Calculated properties

formula, space group, case, method, remark, result, measured
GaAl2N3, No. 164, biaxially strained by +2.4% in the (0001) plane, DFT-PBE, -, ε_zz (z normal to the (0001) plane) -0.521 %, -
ZrO2, No. 29, biaxially strained by -1% in the (001) plane, DFT-r2SCAN, -, theoretical minimum direct energy gap 4.466 eV, "unstrained ZrO2 (monoclinic, P21/c): smallest direct gap = 5.3 eV (electron energy loss spectroscopy)"
Pb2SSe, C2/m, -, MACE-MPA-0 (machine-learned potential), -, cell volume per atom 28.7 Å³ per atom, -
CdMg6Se3Te4, R3m, -, DFT-PBEsol, -, hole effective mass m_h* harmonically averaged over directions 0.361 m_0, -
Li2PbWO6, No. 83, -, PET-MAD-S 1.6 (machine-learned potential), -, cell volume per atom 12.0 Å³ per atom, -
CsSnI2Br, No. 123, biaxially strained by +2.4% in the (001) plane, revPBE, -, minimum optical phonon frequency ω_min at the Γ point (imaginary modes negative) -66.88 1/cm, -
MnFe4Co3, Pm, -, DFT-PBE, -, magnetic moment 2.17 μ_B/atom, -
WMoTe4, No. 187, -, DFT-PBE, -, m_e* 0.52 m_0, -
BeFeNi2, P4/mmm, +2.25% biaxial strain in the (001) plane, LAK, -, magnetic moment 0.97 μ_B/atom, -
TiSn3S4Se4, No. 156, biaxially strained by -0.75% in the (0001) plane, DFT-PBE, doubtful: the gap is so narrow that the bands may be crossed or inverted, theoretical energy band gap 0.12 eV, -
WMoP2I2, P-6m2, at 8 GPa, PBE+D3(BJ), -, volume strain ε_V -7.584 %, -
CuGaTe2, No. 160, -, rev-vdW-DF2, -, cell volume per atom 23.3 Å³ per atom, -
In2Te5, No. 87, -, rev-vdW-DF2, -, Θ_D (elastic) 160.2 K, -
TiPt2CoSi4, No. 6, +1.5% axial strain along [010] at fixed cross-section, DFT-r2SCAN, -, D(E) averaged from about 0.2 eV below to about 0.2 eV above E_F 0.289 states/eV per atom, -
Ge2InGaTe5, P3m1, -, DFT (LDA), -, D(E) averaged from about 0.2 eV below to about 0.2 eV above E_F 0.338 states/eV per atom, -
AgCu2Al3, No. 10, under +2.25% shear between [100] and [010], DFT (LDA), -, theoretical energy band gap 0.00 eV, -
Ga2PSb, R3m, -, DFT-r2SCAN, -, cell volume per atom 24.4 Å³ per atom, -
Bi2O2S, No. 139, -, r²SCAN+D4, -, cell volume per atom 17.5 Å³ per atom, -
Zr3Sc, No. 221, under +1.12% shear between [110] and [001], DFT-PBEsol, -, density of states at the Fermi level 1.619 states/eV per atom, -
DyNbS4, I-4m2, at 3 GPa, MACE-MPA-0 (machine-learned potential), -, cell volume per atom 23.8 Å³ per atom, -
GdCrGe3, No. 194, -, DFT-PBEsol, -, D(E) averaged from about 0.2 eV below to about 0.2 eV above E_F 0.425 states/eV per atom; spin polarization P close to the Fermi level -63.02 %; highest spin moment of any atom 6.663 μ_B, -
NaInGeF6, No. 216, -, HSE06@PBE, -, theoretical energy band gap 5.13 eV, -
SrPbTi2S6, No. 123, -, DFT-PBEsol, -, a-axis lattice constant 4.708 Å; unit cell dimension c 9.429 Å; mass per unit volume 4.632 g cm⁻³; mean nearest-neighbour distance 2.548 Å; smallest first-neighbour distance of lead 3.318 Å; d_max from Pb to its first coordination shell 3.329 Å, -
PaBr4, No. 141, -, DFT-r2SCAN, without LO-TO splitting, top zone-centre optical mode 198 1/cm, -